Calculated properties

rhombohedral RuCo2NiSi8 (R3m), at 2.5 GPa by DFT (r2SCAN) → volumetric strain -1.273 %
PtAgCuAl (Pmmm), +1.6% uniaxial strain along [010] by SevenNet-l3i5 (machine-learned potential) → mean atomic volume 15 Å³ per atom
cubic Ni4TiSiO8 (F-43m), +1.6% uniaxial strain along [001] by hybrid DFT (HSE06) → theoretical E_g 4.1 eV
orthorhombic Li3TaO4 (Pmn21) by HSEsol → theoretical E_g 6.7 eV [measured: Li3TaO4 (alloy, Fm-3m): band gap = 4.65 eV]